When MnFe2Al3 (space group P4/mmm) (at 8 GPa) is calculated with WC, the average DOS within approximately ±0.2 eV of the Fermi level is 0.911 states/eV per atom, the spin polarisation in the vicinity of the Fermi level is -70.68 % and the max. atomic spin moment m<sub>s</sub> is 2.013 μ_B.
When As2 Ba1 Cu4 (space group Cmmm) (under biaxial strain of +2.4% in the (100) plane) is calculated with HSE06, the V/N is 20 Å³/atom. In the lab, unstrained As2 Ba1 Cu4 (R-3m) shows a volume of 18.09 Å³/atom (diffraction).
When Co1 Cu2 O2 S2 Sr2 (space group I4/mmm) is calculated with r²SCAN (remark: doubtful: the run may have ended in a false, metastable or unconverged electronic or spin state), the magnetic moment per atom is 0.3 μB/atom.
When Br1 Cl2 I3 Li6 (space group P1) is calculated with GGA-PBEsol, the formation enthalpy is -1.6 eV atom⁻¹.
We ran HSE03+SOC on BaPtAuGe2 (space group I-4m2) and found that its average DOS within approximately ±0.2 eV of the Fermi level is 0.492 states/eV per atom.
We ran GGA-PBEsol on Ir1 Mg1 P1 (space group P-6m2) and found that its incompressibility is 119 GPa.
When C3 Ti1 V1 W1 (space group P3m1) (biaxially strained by +1% in the (10-10) plane, cell otherwise fixed) is calculated with PET-OMAD-S (machine-learned potential), the lowest zone-centre optic mode frequency (negative when imaginary) is 93.12 cm-1.
We ran rSCAN on rock-salt ZnO (space group Fm-3m) (-0.75% uniaxial strain along [001]) and found that its calculated energy band gap is 1.5 eV. When unstrained ZnO (phase not stated) is measured, the band gap is 3.4 eV (bulk, experimental value).
When NiAs-type barium oxide (space group P6<sub>3</sub>/mmc) (under uniaxial strain of +2.4% in the [1-100] direction) is calculated with PET-OMat-S (machine-learned potential) (remark: without LO-TO splitting), the maximum zone-center phonon frequency (no LO-TO splitting) is 407 cm-1. Experiment gives unstrained BaO (Fm-3m) a highest zone-centre phonon of 146 cm⁻¹ (infrared TO mode).
We ran SevenNet-l3i5 (machine-learned potential) on Dy2 In1 O1 Sc1 (space group P4/mmm) and found that its incompressibility is 100 GPa.
We ran r2SCAN+SOC on Hf4RhZn (space group P4/mmm) and found that its average DOS within approximately ±0.2 eV of the Fermi level is 0.559 states/eV per atom.
When Ag1 Cd2 Ga1 S4 (space group Pmn2<sub>1</sub>) is calculated with MACE-MPA-0 (machine-learned potential), the formation enthalpy is -0.6 eV atom⁻¹.
When Ag1 Cd2 Zr1 (space group P4/mmm) (fixed ZrAgIn<sub>2</sub> cell) is calculated with GGA-PBEsol, the phonon contribution to the basal-plane electrical resistivity at 300 K is 45.00 μΩ cm, the c-axis resistivity due to electron-phonon scattering at 300 K is 40.02 μΩ cm, the λ<sub>ep</sub> is 0.685 and the conduction-electron mean free path at 300 K is 2.683 nm.
We ran r2SCAN+SOC on C4 Ti4 V3 Zr1 (space group R3m) and found that its V/N is 13 Å³/atom.
When Al1 Fe2 Si1 (space group P4/mmm) is calculated with GW (G₀W₀@PBEsol), the calculated energy band gap is 0.0 eV.
When K1 Li1 O4 S1 (space group I-4) is calculated with DD-RSH-CAM, the calculated E<sub>g</sub> (direct) is 10.86 eV.